Calculated properties

Q: What does SG4 give for As₃Ga₄In₃Sb₄ [R3m] ((0001) biaxial strain, ε = +1.2%)?
A: The volume is 28.8 A^3/atom.

Task: estimate the DFT-HSE06 result for KOS₂V₂ [P4/mmm] ((001) biaxial strain, ε = -0.8%).
Answer: volume 18.1 A^3/atom

Q: What does DFT-r2SCAN give for CdPb₂SnTe₄ [P4/mmm] (ordered, space group P4mm, 57% unlike pairs)?
A: The volume is 32.7 A^3/atom.

Task: estimate the HSE06+D3 result for FeO₄ [C2/c] (at p = 1.5 GPa) (remark: doubtful: two programs disagree under rev-vdW-DF2).
Answer: volume 13.3 A^3/atom

Q: What does HISS give for Pt₄Sb₄Zr₃ [I4̄2m]?
A: The volume is 22.7 A^3/atom.

Task: estimate the SevenNet-0 (machine-learned potential) result for molybdenum diphosphide (MoP₂) [Cmc2₁].
Answer: volume 14.9 A^3/atom

Q: What does DFT-PBEsol give for Hg₂S₃Sn₂Te [R3m]?
A: The volume is 30.5 A^3/atom.

Q: What does DFT-PBEsol give for In₂LuO₆Y [P3̄m1]?
A: The volume is 13.8 A^3/atom.

Task: estimate the r²SCAN+rVV10 result for Ge₃Sc₂Se₂Te₄ [R3m].
Answer: volume 26.9 A^3/atom

Task: estimate the DFT-HSE06 result for Ba₂SnTe₃ [C2/c].
Answer: volume 40.7 A^3/atom

Q: What does r²SCAN+D3(BJ) give for C4H7BrINS2 [Cc]?
A: The volume is 13.9 A^3/atom.
Experiment gives it a volume of 14.56 Å³/atom (293 K, diffraction).

Q: What does DFT-PBEsol give for Al₂Au₂SrZn₂ [R3̄m]?
A: The volume is 20.1 A^3/atom.

Task: estimate the PET-OMat-S (machine-learned potential) result for Ce₂Ir₃PdSi₄ [P4̄m2] (at p = 2.5 GPa).
Answer: volume 17.1 A^3/atom

Q: What does r²SCAN+rVV10 give for HfSnPt2S8 [P2/m]?
A: The volume is 20.9 A^3/atom.

Q: What does GAM give for GeSb₃Zn₄ [Pm3̄m]?
A: The volume is 23.9 A^3/atom.

Task: estimate the DFT-r2SCAN result for La3B2C2As2 [C2/m].
Answer: volume 21.0 A^3/atom